According to SevenNet-l3i5 (machine-learned potential), NbRh [P4/mmm] has a volume of 16.1 Å3/atom. Experiment gives it a volume of 15.38 Å³/atom (diffraction).
According to PBEsol, wurtzite ZnO [P63mc] has a volumetric mass density of 5.737 g/cc, an avg. NN distance rNN of 1.969 Å, a lattice parameter a of 3.230 Å, a unit-cell edge length c of 5.215 Å and an avg. NN distance at the Zn site (4 neighbors) of 1.971 Å. As measured, it has a density of 5606 kg/m³ (hexagonal, 293 K) and a = 3.24, c = 5.196 Å (wurtzite).
At the LMBJ level, ordered Hg₀.₅Zn₀.₅S₀.₅Se₀.₅ [P6₃mc] shows a conduction-band effective mass of 0.16 m_0.
At the HSEsol level, omega-Nb [P6/mmm] (-1.5% uniaxial strain along [1-100]) shows a min. optical phonon freq. at Γ (imag. as negative) of -173.5 cm⁻¹.
At the LDA level, Al₂As₂InP [I4̄m2] shows a ΔEf of -0.41 eV atom⁻¹.
According to optB88-vdW, Co₂Ge₂Zr [I4/mmm] (+0.8% biaxial strain parallel to (110)) has a calculated bandgap of 0.00 eV.
According to r2SCAN, AlCoIrTi [F4̄3m] (at a pressure of 8 GPa) has a volume of 13.0 Å3/atom.
According to LDA, ordered Sn₀.₅Ge₂.₅N₄ [F4̄3m] (under biaxial strain of +1.6% in the (001) plane, other dimensions fixed) has a calculated bandgap of 1.85 eV.
At the GW (G0W0@PBEsol) level, C₂SiTi [P4̄m2] (ε_[001] = -1%, uniaxial) shows a calculated bandgap of 0.83 eV.
According to r2SCAN, BiSb₇ [R3m] has a GH of 21.10 GPa, a Young's modulus (Voigt–Reuss–Hill average) of 52.11 GPa, a highest Gamma-point phonon wavenumber of the calculated cell of 158.9 cm⁻¹, a mixing energy relative to Bi and Sb in the R3̄m structure of 0.714 meV/atom, a Poisson's ratio νH in the Hill approximation of 0.235 and a longitudinal acoustic velocity (polycrystalline average) of 2.999 km/s.
According to optB88-vdW, RuSn2 [I4/mcm] (-1.6% biaxial strain in the (100) plane) has an electronic density of states near the Fermi level (within about 0.2 eV) of 0.671 states/eV per atom.
According to r2SCAN, HgOSeY [C2] (constrained to the HgBiOSe lattice) (remark: doubtful) has a min. optical phonon freq. at Γ (imag. as negative) of 14.54 cm⁻¹, a mean electronic dielectric constant ε∞ of 6.653 and a mean long-wavelength refractive index of 2.579.
At the r2SCAN level, Au6Sb3Te2Se [Cm] shows an electronic density of states near the Fermi level (within about 0.4 eV) of 0.389 states/eV per atom.
According to HSE06, Nb2ReZn [P4/mmm] has a volume of 16.1 Å3/atom.
At the TM level, AgTi [Pmma] shows an electronic density of states near the Fermi level (within about 0.2 eV) of 0.870 states/eV per atom, a Fermi velocity averaged over the Fermi surface of 3.178 10⁵ m/s, a spin polarization around the Fermi energy of 15.90 % and a highest spin moment of any atom of 0.808 μ_B.
According to optPBE-vdW, CuMgPtTl [F4̄3m] has an electronic density of states near the Fermi level (within about 0.2 eV) of 0.327 states/eV per atom, a Fermi velocity averaged over the Fermi surface of 10.23 10⁵ m/s, an elastic stiffness coefficient c11 of 90.28 GPa, an elastic stiffness coefficient c12 of 94.22 GPa and an elastic stiffness coefficient c44 of 37.13 GPa.
According to r2SCAN, PtNiSi [F-43m] (remark: without LO-TO splitting) has an ω_max(Γ) of 370 cm⁻¹.
According to PET-OMAD-S (machine-learned potential), Al₂BGa₂P₅ [R3m] (constrained to the Ga₂Al₂BAs₅ lattice) (remark: without LO-TO splitting) has an ω_max(Γ) of 644 cm⁻¹.
At the SCAN level, BeCuAuSiSe4 [I-4] shows a directionally averaged hole effective mass (harmonic mean) of 0.235 m_0.
At the HSE06 level, HfYZr₂ [P4/mmm] shows a B0 of 75 GPa.
At the HSE06 level, CaMg2Cu3 [P4/mmm] shows an electronic density of states near the Fermi level (within about 0.2 eV) of 0.322 states/eV per atom.
At the r2SCAN level, gallium vanadate (GaVO₄) [Cmcm] shows a volume of 11.5 Å3/atom.
At the WC level, ordered Cs₀.₅Rb₁.₅Se [P4̄m2] shows an elastic stiffness coefficient c13 of 9.18 GPa, an elastic stiffness coefficient c33 of 25.59 GPa, an elastic stiffness coefficient c44 of 5.38 GPa, a Poisson's ratio νH in the Hill approximation of 0.309, a longitudinal acoustic velocity (polycrystalline average) of 2.587 km/s and a transverse wave speed cT in a polycrystalline solid of 1.359 km/s.
According to WC, MgNi2Cu3 [P6/mmm] (remark: doubtful: it includes the strain energy of another functional's geometry) has a ΔEf of 0.00 eV atom⁻¹.